Calculations on KAgSe (P4/nmm) with PBE yield a V/N of 26.9 Å^3/atom. Experiment gives it a volume of 25.84 Å³/atom (diffraction).